Calculated properties

ordered Sc0.25In0.25Al0.5N [R3m], +1% biaxial strain in the (0001) plane
functional: r2SCAN
(0001) out-of-plane strain: -0.354 %

TlInF2 [Imma]
functional: LMBJ
calculated band gap E_g: 1.90 eV

Pb2SnS3 [Immm], +1% biaxial strain in the (010) plane
functional: HSE12s
calculated band gap E_g: 0.34 eV

MnFe2Pd3 [P4/mmm]
functional: PET-OMat-S (machine-learned potential)
remark: not the ground state
E_form: -0.09 eV/atom

BeIn2SnAs2P2 [C2], at 1 GPa
functional: HSE06
lattice parameter along the a axis: 12.87 Å
b-axis length: 5.702 Å
c: 5.698 Å
density ρ: 5.030 g/cm3
average nearest-neighbor distance: 2.345 Å
minimum first-shell distance around As: 2.292 Å

Pt6CdAg3 [Pm]
functional: HSE06
calculated band gap E_g: 0.00 eV

HfZrTi2S8 [P3m1], -2% uniaxial strain along [11-20]
functional: r²SCAN+D3(BJ)
strain energy: 3.854 meV/atom
applied uniaxial stress (σ > 0 for tension): -3.008 GPa

ordered Ba0.5Sr0.5PbO2 [Cmmm]
functional: MACE-MPA-0 (machine-learned potential)
shear modulus (VRH average): 37.23 GPa
Hill Young's modulus E_H: 96.77 GPa
maximum zone-centre vibrational frequency of the computational cell: 374.7 cm^-1
ν (Hill average): 0.300
longitudinal wave speed c_L in a polycrystal: 4.110 km/s
aggregate shear-wave velocity V_S: 2.199 km/s

BiAlO3 [P4mm], at 20 GPa
functional: HSE06
ΔV/V: -15.96 %

TiNbMnRu [Cmm2]
functional: HSE06
density of states N(E) averaged over approximately E_F ± 0.4 eV: 0.215 states/eV per atom

LuIn3GaN5 [R3m]
functional: r2SCAN
effective mass of electrons: 0.10 m0

CaAu2GaAl [I-4m2]
functional: PBEsol
remark: without LO-TO splitting
highest Γ-point phonon frequency: 257 cm^-1

ScCuZn2 [Fm-3m]
functional: PBEsol
E_form: -0.28 eV/atom

Ra2LaSbO6 [R-3], +1.5% uniaxial strain along [11-20]
functional: HSE06+BSE
refractive index at 589 nm including excitonic effects: 2.129

In4PN2Sb [Pm]
functional: r²SCAN+SOC
density of states N(E) averaged over approximately E_F ± 0.2 eV: 0.133 states/eV per atom

MgTe [P4_2/mnm], at 2 GPa
functional: PBEsol
volume per atom: 32.8 Å³/atom
experiment: MgTe (P63mc) at ambient pressure: volume 32.42 Å³/atom (diffraction)

Mg3PtPd2 [P4/mmm]
functional: r2SCAN
density ρ: 8.539 g/cm3
average nearest-neighbor distance: 2.726 Å
lattice parameter along the a axis: 3.033 Å
c: 10.17 Å
mean distance between the palladium site and the 14 closest atoms: 2.915 Å

Zr3Pd4As4 [I-42m]
functional: PET-OMAD-S (machine-learned potential)
volume per atom: 19.7 Å³/atom

LiTiRhSn [F-43m]
functional: DSH
calculated lowest direct bandgap: 1.947 eV

Cu2HgSnS4 [I-42m]
functional: LDA
volume per atom: 20.5 Å³/atom

Ti2CAs [R3m]
functional: rVV10
E_form: -0.79 eV/atom

Zr3NbV4Ge4 [I4mm]
functional: PET-MAD-S 1.6 (machine-learned potential)
remark: without LO-TO splitting
highest Γ-point phonon frequency: 300 cm^-1

Ga3AlN3Sb [Cm], +1.2% biaxial strain in the (001) plane
functional: r²SCAN+D4
volume per atom: 14.5 Å³/atom

ScSnTe [P4/nmm], at 1 GPa
functional: PET-OMat-S (machine-learned potential)
min. optical phonon freq. at Γ (imag. as negative): 34.28 cm^-1

Ga3Al2N4P [R3m]
functional: r2SCAN
remark: without LO-TO splitting
highest Γ-point phonon frequency: 754 cm^-1

RhPt2Sn [P4/mmm], +2.4% uniaxial strain along [110]
functional: PET-OMat-S (machine-learned potential)
min. optical phonon freq. at Γ (imag. as negative): 87.24 cm^-1

RbBaSb [P4/nmm]
functional: r2SCAN
E_form: -0.96 eV/atom

Ba4P2O [Cmce], +1% biaxial strain in the (001) plane
functional: r2SCAN
min. optical phonon freq. at Γ (imag. as negative): -42.78 cm^-1

CdZn4O5 [I4/mmm]
functional: PBEsol
E_form: -1.25 eV/atom

V2Te [P4/nmm]
functional: optB88-vdW
E_form: -0.09 eV/atom

Ca3GeO [Imma], +2.25% biaxial strain in the (001) plane
functional: HSE03
calculated lowest direct bandgap: 0.456 eV
experiment: unstrained Ca3GeO (Imma): band gap 0.8 eV (powder, diffuse reflectance)

SrZnSeO5 [C2/c]
functional: PBEsol
volume per atom: 12.2 Å³/atom